Simulation summary

In the lab, Sc3RuC4 (Immm) shows a volume of 11.51 Å³/atom (293 K, diffraction). When Sc3RuC4 in Immm is calculated with PET-MAD-S 1.6 (machine-learned potential), the atomic volume is 11.5 Å^3/atom.
We ran r²SCAN+D4 on Th<sub>2</sub>CeO<sub>6</sub> in No. 71 (uniaxially strained by -1.6% along [001]) and found that its calculated smallest direct gap is 2.233 eV.
We ran rVV10 on TiW<sub>2</sub>ZrSi<sub>4</sub> in No. 25 (remark: doubtful: it includes the strain energy of another functional's geometry) and found that its ΔH<sub>f</sub> is -0.14 eV/atom.
When Hf3ZrS7Se in Cm (+1.2% uniaxial strain along [010]) is calculated with PBE+D3(BJ), the CBM effective mass is 0.51 mₑ.
When TaNb<sub>4</sub>N<sub>5</sub> in No. 187 (ε<sub>biax</sub> = +1.2% in the (11-20) plane) is calculated with DFT (r2SCAN), the ε<sub>zz</sub> (z normal to the (11-20) plane) is -0.644 %.
In the lab, unstrained Sc2O3 (Ia-3) shows a volume of 11.96 Å³/atom (diffraction). We ran DFT (r2SCAN) on Sc<sub>2</sub>O<sub>3</sub> (scandia) in No. 12 (uniaxially strained by -2.4% along [001]) and found that its atomic volume is 12.0 Å^3/atom.
When Mg<sub>3</sub>Na<sub>2</sub>P<sub>2</sub>S in No. 123 is calculated with optB86b-vdW, the DOS within ~0.2 eV of E<sub>F</sub> is 0.192 states/eV per atom.
In experiments on ThGa (Pnma), the volume is 25.58 Å³/atom (diffraction). When ThGa in No. 221 is calculated with DFT (PBEsol), the atomic volume is 24.3 Å^3/atom.
We ran DFT-LDA on Ca<sub>2</sub>AlTaO<sub>6</sub> in No. 87 (at 16 GPa) and found that its CBM effective mass is 1.26 mₑ.
When MnNbO<sub>4</sub> in No. 65 is calculated with MACE-MPA-0 (machine-learned potential) (remark: not the ground state), the K<sub>0</sub> is 157 GPa.
When BaSr3 in Fm-3m is calculated with PBE+SOC, the DOS within ~0.2 eV of E<sub>F</sub> is 1.409 states/eV per atom, the mean carrier speed at the Fermi energy is 2.258 10⁵ m/s, the Hill shear modulus is 5.58 GPa, the Young's modulus (Voigt–Reuss–Hill average) is 14.32 GPa, the elastic stiffness coefficient c<sub>11</sub> is 13.09 GPa and the elastic stiffness coefficient c<sub>12</sub> is 9.90 GPa.
When SrBaRu<sub>2</sub>O<sub>6</sub> in No. 225 (at 8 GPa) is calculated with DFT (PBE), the magnetic moment per atom is 0.33 μB/atom.
When Ag2InScO4 in P-3m1 (+2% biaxial strain in the (0001) plane) is calculated with HSEsol, the calculated band-gap energy is 2.12 eV.
We ran DFT (PBEsol) on NbCrGe in No. 189 (uniaxially strained by +4.5% along [0001]) and found that its mean ε<sub>trans</sub> is -1.491 %.
When a 2D sheet of WSeTe (both in-plane lattice constants changed by +2%) is calculated with r²SCAN+D3(BJ) (remark: doubtful), the valence band maximum below the vacuum level is 5.54 eV.
Measurements on CuO (C2/c) find a volume of 10.13 Å³/atom (diffraction). We ran WC on CuO (copper(II) oxide) in No. 131 and found that its atomic volume is 10.8 Å^3/atom.
When VBGe<sub>2</sub> in No. 156 is calculated with DFT-LDA, the atomic volume is 14.3 Å^3/atom.
When Ta<sub>2</sub>Nb<sub>2</sub>AsP<sub>3</sub> in No. 5 (uniaxially strained by -1% along [010]) is calculated with DFT (PBEsol), the distance from phosphorus to the furthest atom in its first coordination sphere is 2.553 angstrom and the mean ε<sub>trans</sub> is 0.254 %.
We ran DFT-LDA on CoNiSi<sub>2</sub> in No. 4 (+3% axial strain along [001] at fixed cross-section) and found that its DOS within ~0.2 eV of E<sub>F</sub> is 0.424 states/eV per atom.
When InGaAs<sub>2</sub> in No. 1 is calculated with PET-OMAD-S (machine-learned potential), the ΔH<sub>f</sub> is -0.24 eV/atom.
We ran DFT (PBE) on TaCr<sub>4</sub>CN<sub>4</sub> in No. 156 (in the TaNb<sub>4</sub>CN<sub>4</sub> lattice) and found that its DOS within ~0.2 eV of E<sub>F</sub> is 0.620 states/eV per atom, its DOS spin polarization near E<sub>F</sub> is 5.67 % and its highest spin moment of any atom is 2.734 μ_B.
Experimentally, BiPO4 (monoclinic, P21/c) has a formation enthalpy of -1173 kJ/mol, or -2.026 eV/atom. When BiPO<sub>4</sub> (bismuth(III) phosphate) in No. 63 is calculated with DFT (PBEsol), the ΔH<sub>f</sub> is -2.01 eV/atom.
We ran DFT (r2SCAN) on Ti<sub>3</sub>Se<sub>4</sub> in No. 12 (+4.5% [001]/[010] shear strain) and found that its average nearest-neighbor distance is 2.579 angstrom, its shortest Ti–neighbor distance in the first coordination shell is 2.537 angstrom and its distance from titanium to the furthest atom in its first coordination sphere is 2.736 angstrom.
Experimentally, unstrained AgCl (Fm-3m) has a smallest direct gap of 5.15 eV (single crystal, direct transition at zone centre). When rock-salt silver(I) chloride in No. 225 (+4.5% [001]/[110] shear strain) is calculated with DFT (PBE), the calculated smallest direct gap is 2.848 eV.
When CdF2 (Fm-3m) is measured, a = 5.388 Å and the density is 6.351 g/cm³ (CaF2 type, powder, 303 K, X-ray diffraction). We ran DFT (PBEsol) on fluorite CdF2 in Fm-3m and found that its unit-cell parameter a is 5.396 angstrom, its mass density is 6.358 g/cc, its average nearest-neighbor distance is 2.337 angstrom, its shortest F–neighbor distance in the first coordination shell is 2.337 angstrom and its distance from fluorine to the furthest atom in its first coordination sphere is 2.337 angstrom.
We ran DFT (PBEsol) on LuScTa2O8 in P2 (-2.25% biaxial strain in the (001) plane) and found that its E(ε) − E(0) is 11.64 meV/atom and its average in-plane normal stress (+ tensile, − compressive) is -6.806 GPa.
In experiments on GaP (F-43m), the volume is 20.24 Å³/atom (diffraction). When GaP (gallium(III) phosphide) is calculated with RPBE, the atomic volume is 21.4 Å^3/atom.
We ran DFT (r2SCAN) on W<sub>3</sub>MoS<sub>8</sub> in No. 44 (ε<sub>biax</sub> = -2% in the (010) plane) and found that its direction-averaged hole mass m<sub>h</sub> (harmonic mean) is 0.713 mₑ.
When Mg<sub>2</sub>GeZnO<sub>4</sub> in No. 99 is calculated with AM05, the direction-averaged hole mass m<sub>h</sub> (harmonic mean) is 1.474 mₑ.
When TiPtPd<sub>2</sub>Si<sub>4</sub> in No. 6 is calculated with DFT (PBEsol), the mass density is 8.058 g/cc, the average nearest-neighbor distance is 2.482 angstrom, the unit-cell parameter a is 5.821 angstrom, the unit-cell parameter b is 3.101 angstrom, the cell parameter along the c axis is 6.486 angstrom and the β (conventional cell) is 90.42 degrees.
We ran optB88-vdW on NbWMo<sub>2</sub>Se<sub>8</sub> in No. 25 (ε<sub>biax</sub> = -1.6% in the (010) plane) and found that its calculated band-gap energy is 0.00 eV.
We ran PET-OMAD-S (machine-learned potential) on geikielite (magnesium metatitanate) in No. 148 (ε<sub>biax</sub> = +2% in the (0001) plane) and found that its E(ε) − E(0) is 9.782 meV/atom and its average in-plane normal stress (+ tensile, − compressive) is 7.542 GPa.